## D022 Pt3V
r²SCAN0 results
magnetic moment per atom: 0.31 Bohr magnetons per atom
experimental value: saturation moment per atom 0.025 μB (4.2 K, high-field magnetization to 150 kOe)

## B2 NiAl (space group Pm-3m)
HSEsol results
heat of formation: -0.76 eV atom⁻¹
experimental value: formation enthalpy -133 kJ/mol, or -0.687 eV per atom (give or take 0.018, at room temperature, by solution calorimetry)

## CaAl2Si2O7(OH)2·H2O (space group #63)
HSE06+D3 results
heat of formation: -2.52 eV atom⁻¹
experimental value: formation enthalpy -4879.1 kJ/mol for CaAl2Si2O7(OH)2(H2O) (lawsonite, single crystal)

## D03-ordered AlFe3
optB86b-vdW results
elastic constant C33: 227 GPa
elastic constant C44: 148 GPa
elastic constant C66: 148 GPa
experimental value: C44 138 GPa (sound velocities)

## CrF3 (space group R-3c)
r²SCAN+rVV10 results
cohesive energy E_coh: 4.73 eV atom⁻¹
experimental value: cohesive energy 4.35 eV per atom (heats of formation)

## B2 CsI
r2SCAN results
remark: of the electrons alone, at long wavelengths
optical refractive index: 1.76
birefringence δ: 0.000
experimental value: refractive index 1.7 (at 2500 nm)

## A15 AlNb3 (space group #223)
r²SCAN+D4 results
magnetic moment per atom: 0.00 Bohr magnetons per atom

## ceria (CeO2) (space group #225)
revPBE results
static relative permittivity: 34.1
experimental value: static permittivity 21

## BiPS4 (space group #73)
r²SCAN-L results
calculated direct gap Eg^dir: 1.71 eV

## perovskite SnCaO3
revPBE+D3 results
isotropic shear modulus: 80.0 GPa
effective isotropic Young modulus Y: 203 GPa
Poisson's ratio (polycrystalline average): 0.270
elastic constant C11: 274 GPa
elastic constant C12: 89.5 GPa
elastic constant C13: 107 GPa
experimental value: shear modulus 88 GPa (powder, ultrasonic interferometry)

## BiSeI (space group #62)
r2SCAN results
lattice parameter along the a axis: 8.954 Å
length of lattice vector b: 4.257 Å
lattice parameter c: 11.043 Å
experimental value: a = 8.697, b = 4.221, c = 10.574 Å (293 K, diffraction, on the paper's own axes)

## Ni2TmB2C (space group #139)
AM05 results
speed of sound for longitudinal waves: 6.04 km s⁻¹
shear sound velocity: 3.04 km s⁻¹
Debye temperature TD: 459 K
experimental value: Ni2TmB2C (phase not stated): Debye temperature 320 K (1.5 to 400 K, calorimetric, specific heat)

## CaTa4O11 (space group P6322)
r²SCAN0 results
calculated direct gap Eg^dir: 6.35 eV
experimental value: band gap 4.5 eV (optical transmission)

## CoP2 (space group #14)
optB86b-vdW results
lattice parameter along the a axis: 5.529 Å
length of lattice vector b: 5.532 Å
lattice parameter c: 5.601 Å
unit-cell angle β: 114.50 deg
experimental value: a = 5.55, b = 5.54, c = 5.61 Å (powder, on the paper's own axes)

## B1 PbTe, geometry: r2SCAN-rVV10
r²SCANh results
calculated direct gap Eg^dir: 1.38 eV
experimental value: smallest direct gap 0.32 eV (rocksalt, 300 K)

## EuCd2P2 (space group P-3m1)
vdW-DF3-opt2 results
heat of formation: -0.64 eV atom⁻¹